We ran HSE06@PBE on 4H-SiC (+2% equibiaxial strain in (0001), other strain components zero) and found that its computed direct gap Eg,dir is 4.357 eV. When unstrained SiC (cubic, F-43m) is measured, the smallest direct gap is 6.0 eV (300 K). When orthorhombic Al2Ga2SbAs3 (space group Fmm2) (strained +5.4% in shear between [001] and [010]) is calculated with PBEsol, the computed direct gap Eg,dir is 0.477 eV. When hexagonal Ga2SeS (space group P63mc) (biaxially strained by -1.5% in the (0001) plane) is calculated with HSE06@PBE, the computed direct gap Eg,dir is 2.516 eV. When rutile GeO2 (space group P42/mnm) (-0.8% uniaxial strain along [100]) is calculated with HSE06@PBE, the computed direct gap Eg,dir is 3.445 eV. In experiments on unstrained GeO2 (rutile, P42/mnm), the band gap is 4.68 eV (10 K, optical absorption). When α-BeI2 is calculated with GW (G0W0@PBE), the computed direct gap Eg,dir is 5.670 eV. We ran PBE+D3 on Al2TeSe (space group R3m) and found that its computed direct gap Eg,dir is 1.238 eV. We ran LDA (VWN) on 3R-WSe2 (space group R3m) and found that its computed direct gap Eg,dir is 1.664 eV. Measurements on WSe2 (P63/mmc) find a smallest direct gap of 1.62 eV (spectroscopic ellipsometry). When rhombohedral Al2ScBiO6 (space group R3) is calculated with HSEsol, the computed direct gap Eg,dir is 4.128 eV. When BrF3 (space group Cmc21) (+3% uniaxial strain along [001]) is calculated with rev-vdW-DF2, the computed direct gap Eg,dir is 2.295 eV. When trigonal Zn3SSeTe (space group P3m1) is calculated with r2SCANh, the computed direct gap Eg,dir is 1.487 eV. When monoclinic GeSi3O8 (space group C2/m) (at 6 GPa) is calculated with r²SCAN, the computed direct gap Eg,dir is 4.966 eV. When AlAs is calculated with GW (G0W0@PBEsol), the computed direct gap Eg,dir is 2.924 eV. In the lab, it shows a smallest direct gap of 3.14 eV (zincblende, 300 K, transmission). We ran HSE06@PBE on orthorhombic Sb2Se3 (space group Pnma) (-1% axial strain in the [001] direction) and found that its computed direct gap Eg,dir is 1.220 eV. Experimentally, unstrained Sb2Se3 (Pnma) has a smallest direct gap of 1.22 eV. When a sheet of GeBi2Te4 (-1.6% biaxial strain in its plane) is calculated with HSE06@PBE, the computed direct gap Eg,dir is 1.177 eV. When GaN (biaxially strained by +3.6% in the (11-20) plane) is calculated with HSE06@PBE, the computed direct gap Eg,dir is 2.485 eV. When unstrained GaN (wurtzite, P63mc) is measured, the band gap is 3.42 eV. When fluorite MgF2 is calculated with HSE06@PBE, the computed direct gap Eg,dir is 8.958 eV. Experimentally, MgF2 (P42/mnm) has a band gap of 12.0 eV. When cubic TiGeO4 (space group F-43m) is calculated with PBE, the computed direct gap Eg,dir is 4.324 eV. We ran r²SCAN on rhombohedral TiHfO4 (space group R-3m) and found that its computed direct gap Eg,dir is 2.117 eV. When hexagonal GaS (space group P-6m2) (biaxially strained by -1.5% in the (0001) plane) is calculated with PBE0, the computed direct gap Eg,dir is 3.594 eV. As measured, unstrained GaS (hexagonal layered, P63/mmc) has a smallest direct gap of 3.1 eV. When TiSn3S7Se (space group P3m1) (-3% uniaxial strain along [11-20]) is calculated with HSE06, the computed direct gap Eg,dir is 0.627 eV. We ran HSE06@PBE on orthorhombic AlGaN2 (space group Pmn21) and found that its computed direct gap Eg,dir is 4.029 eV. We ran LDA on orthorhombic TaCu3Se2S2 (space group Cmm2) (+2% equibiaxial strain in (001), other strain components zero) and found that its computed direct gap Eg,dir is 2.070 eV. We ran PBE0 on tetragonal In3PAs2 (space group I-4m2) and found that its computed direct gap Eg,dir is 0.941 eV. Measurements on In3PAs2 (alloy, F-43m) find a band gap of 0.7 eV (0 K, transmission edge and photoluminescence). We ran HSE06 on monoclinic GeSi2 (space group C2/m) (biaxially strained by -1.5% in the (001) plane) and found that its computed direct gap Eg,dir is 1.752 eV.